First-principles data

crystal  space group  system  measured  theory  calculated band gap [eV]
AlGaSe$_4$  P1  -  -  HSE06+D3(BJ)  1.69
HgCd$_3$Te$_4$  Amm2  -  Cd0.75Hg0.25Te (alloy, F-43m): optical gap 1.15 eV (film, electrodeposited as x = 0.72, annealed at 300 C with Hg loss, optical absorption)  DD-RSH-CAM  1.14
TeS$_2$  C2  +2.25% shear strain between [001] and [010]  -  M05-2X  4.31
In$_3$GaAlN$_5$  R3m  +1.5% biaxial strain in the (10-10) plane  -  DFT-r2SCAN  0.40
SnTe$_2$  R$\bar{3}$m  -  -  DFT (LDA)  0.00
eta-Mn$_3$N$_2$  -  -1.6% uniaxial strain along [001]  -  r2SCAN+rVV10  0.00
ZrRh$_2$Ag  P4/mmm  -  -  HSE12s  0.00
TiS$_3$  Cmcm  +1.5% biaxial strain in the (010) plane  unstrained TiS3 (P21/m): band gap 0.9 eV (77 K, photocurrent spectroscopy)  HSE06+D3(BJ)  1.00
In$_2$S$_3$  C2/m  -  In2S3 (beta, tetragonal, I41/amd): band gap 2.0 eV (single crystal, optical absorption)  DFT-HSE06  1.80
TiNbAl6  C2/m  -  -  TM  0.00
Zn$_2$SeTe  R$\bar{3}$m  -  ZnSe0.5Te0.5 (alloy, F-43m): band gap 2.3 eV  DFT (LDA)  0.00
GeSi$_5$  Imm2  -2.25% uniaxial strain along [010], other dimensions held  -  DFT-HSE06  0.90
Ba$_2$CuNiO$_4$  C2/m  -  -  r2SCAN+rVV10  0.94
MgSc3Mn2  P4/mmm  on the lattice of MgSc3Ru2  -  DFT-r2SCAN  0.00
Hf$_3$NiIr$_2$Cu$_3$Al$_3$  Imm2  -  -  r2SCAN+rVV10  0.00
BaV$_2$PdO$_8$  P$\bar{3}$  -1% biaxial strain in the (11-20) plane  -  DFT-HSE06  3.32
SnSeTe  P$\bar{3}$m1  +1.5% biaxial strain in the (0001) plane  -  DFT (LDA)  0.00
Zr$_3$IrCu$_2$Zn$_3$  P$\bar{6}$2m  -  -  DFT-HSE06  0.00
FeNiP  P$\bar{6}$2m  +5.4% shear strain between [11-20] and [0001]  -  r2SCAN+rVV10  0.00
Ta$_2$NbWMo$_2$  Cmmm  -  -  DFT-HSE06  0.00
In$_2$Ga$_2$PSb$_3$  Cm  -  -  B1WC  0.57
Sc$_3$TaO$_7$  C222$_1$  -  -  DFT-PBEsol  3.44
Cu$_2$MnSnSSe$_3$  Cm  -  -  DFT-PBEsol  0.00
IrSiSe  P21/c  on the lattice of IrSiTe  -  DFT (LDA)  0.70